DFT results

Crystal  Space group  Case  Method  Result  observed
In$_{3}$Al$_{3}$SiS$_{8}$  P222  -  GGA-PBEsol  heat of formation -0.79 eV/atom  -
CsTi$_{9}$C$_{6}$O$_{6}$  C2/m  -  r²SCAN  bulk modulus K 99 GPa  -
CsCl-type CsBr  -  -  r2SCAN+rVV10  modulus of rigidity 11 GPa; elastic modulus 28 GPa  shear modulus = 8.6 GPa, Young's modulus = 22.39 GPa (CsCl structure, polycrystal, 298 K, Voigt-Reuss-Hill average of single-crystal constants, from single-crystal elastic constants)
Li$_{3}$InV$_{2}$O$_{8}$  R3  -  r²SCAN  ρ$_{calc}$ 3.25 g/cm³; E$_{coh}$ 5.19 eV/atom  -
BaAg$_{2}$GeS$_{4}$  I$\bar{4}$2m  -  HSE06  computed band gap 1.66 eV  band gap = 2.02 eV (powder, UV-Vis-NIR diffuse reflectance)
Na$_{8}$HgTe$_{4}$  P4/mmm  -  r²SCAN  clamped-ion permittivity ε$_{∞}$ computed with the r2SCAN functional 5.11  -
Fe$_{2}$Co$_{3}$Al  P4/nmm  -  r²SCAN  maximum on-site magnetic moment 3.03 Bohr magnetons; saturation magnetization 1.70 T; abs((N_↑ − N_↓)/(N_↑ + N_↓)) at E$_{F}$ 100 %; ferromagnetic stabilization energy relative to the lowest competing magnetic order 164 meV per magnetic atom  -
Ta2Mo2O11  R-3m  -  G0W0@r2SCAN (with r2SCAN's spin-orbit coupling added)  computed G0W0+SOC direct band gap 4.45 eV; computed difference between the direct and fundamental band gaps (G0W0+SOC) 0.02 eV  -
Sc$_{2}$Te$_{3}$  R$\bar{3}$  -  r2SCAN+rVV10  bulk modulus K 42 GPa  -
corundum-type Co$_{2}$O$_{3}$  -  ion: Cu, by: interstitial, directions: 1  a search for hops corrected in HSE06 (with a learned potential, which alone relaxed some or all structures)  HSE06 migration barrier of interstitial Cu along the lowest-energy path 3.48 eV  -
LaAcB$_{4}$C$_{2}$  R$\bar{3}$m  -  r²SCAN  net magnetization 0.00 μB per atom  -
Ta37Se30  Pm  (001) surface  r2SCAN+D4  E$_{surf}$ 0.20 J m⁻²  -
Mg$_{3}$V$_{7}$C$_{8}$  I4/m  -  r²SCAN  ρ$_{calc}$ 4.56 g/cm³; formation energy with respect to competing phases 123 meV/atom; E$_{coh}$ 5.83 eV/atom; density of states at the Fermi level 0.41 per eV per atom  -
W$_{2}$O$_{3}$(PO$_{4}$)$_{2}$  P2$_{1}$/c  -  r2SCAN+U  ρ$_{calc}$ 5.27 g/cm³; formation energy with respect to competing phases 21 meV/atom  -
ordered Cd$_{0.5}$Zn$_{0.5}$O  P4$_{1}$2$_{1}$2  -  HSE06  net magnetization 0.00 μB per atom  -
HfSiO$_{4}$  I4$_{1}$/amd  -  r²SCAN  electron self-trapping energy 0.55 eV; electron polaron level depth (E$_{CBM}$ − ε$_{pol}$) 1.33 eV  -